Simulation summary

Crystal, Symmetry, System, Method, Result, lab value
natisite-type GeLi2O5Ti, -, -, DFT (PBEsol), calculated band gap 3.62 eV, -
FeTi, "Pm-3m, #221", -, r2SCAN meta-GGA, cohesive energy 4.90 eV per atom, -
GeIn2Li2S6, "Cc, #9", -, rVV10, volume 23.0 Å³/atom, "volume 22.29 Å³/atom (296 K, diffraction)"
Hg7InS6Cl5, P-1, on the r2SCAN+rVV10 structure, "G0W0@r²SCAN, plus r²SCAN's shift by spin-orbit coupling", calculated band gap 2.81 eV, Hg7InS6Cl5 (triclinic): band gap 2.54 eV
α-antimony trioxide, -, -, rVV10, lattice constant a 11.224 Å, a = 11.1 Å (senarmontite (cubic))
otavite (CdCO3), R-3c, -, B3LYP, calculated band gap 4.76 eV, -
B1 ytterbium telluride, -, -, MS2, elastic constant C33 123 GPa; elastic constant C44 20.0 GPa; elastic constant C66 20.0 GPa, -
HgCl2, Pnma, on the r2SCAN+rVV10 structure, G0W0@r²SCAN, calculated band gap 5.17 eV, band gap 4.4 eV
Au, Fm-3m, -, vdW-DF-cx, isotropic shear modulus 23.7 GPa; isotropic Young's modulus 67.8 GPa; isotropic Poisson's ratio 0.433; elastic constant C11 186 GPa; elastic constant C12 161 GPa; elastic constant C13 161 GPa, "shear modulus 27 GPa, Young's modulus 79 GPa (fcc, 293 K, annealed), Poisson's ratio 0.42 (hard drawn), C11 186 GPa (fcc), C12 157 GPa (fcc)"
Ni2Mo3O8, P63mc, -, DFT (PBE), energy of formation -1.53 eV/atom, -
AsKSe2, "Cc, #9", structure relaxed with r2SCAN+rVV10, "G0W0@r²SCAN, plus r²SCAN's shift by spin-orbit coupling", calculated band gap 2.76 eV, -
dinickel phosphide, "P-62m, #189", -, revPBE, energy of formation -0.46 eV/atom, "formation enthalpy -44 kcal/mol, or -0.636 eV/atom (298 K)"